At the DFT-PBE level, the (1 1 0) surface plane of YAgIn (I4mm, tetragonal) (film thickness 7.4 Å) shows an E_surf of 0.70 J/m^2.
At the DFT-r2SCAN level, La2Al2I (P63/mmc, hexagonal) shows an electronic density of states near the Fermi level (within about 0.4 eV) of 0.413 states/eV per atom.
According to MACE-MPA-0 (machine-learned potential), the (11-20) surface plane of Al2SbP (R3m, rhombohedral) (film thickness 4.1 Å) has an E_surf of 0.48 J/m^2.
At the PBE+D3(BJ) level, the (110) surface of SrCa2F6 (Immm) (6.5 Å film) shows an E_vac − E_VBM of 7.80 eV.
According to PBE+D3(BJ), arsenic incorporated on the sulfur sublattice (6-fold site) in Sb2S3 (R-3m, rhombohedral) (1-in-21 doping, with -0.5% equibiaxial strain parallel to (0001)) has a lattice parameter a of 3.859 Å, a lattice constant c of 27.20 Å, a mean distance between the dopant and its 6 nearest neighbours of 2.842 Å and a change in average atomic volume of -0.500 %.
At the HSE06+D3(BJ)-ATM level, a neutral Sn interstitial in SnO2 (Pbca) (48-atom cell) shows a calculated max. energy gap near EF of 1.437 eV and a calculated HOMO-LUMO energy gap ΔEHL of 0.992 eV. In the lab, undoped SnO2 (rutile, P42/mnm) shows a band gap of 3.8 eV (powder, UV-vis-NIR diffuse reflectance).
According to PBE+D3, Ge3C (P3m1) has an electronic density of states near the Fermi level (within about 0.2 eV) of 0.146 states/eV per atom.
At the DFT-PBEsol level, As substituting for Si (next to 3 Ge and 1 Si) in GeSi2 (P3m1) (1 in 16) (remark: doubtful) shows a net spin magnetic moment per cell of 0.435 μ_B and a maximum site-projected spin moment of 0.021 μ_B.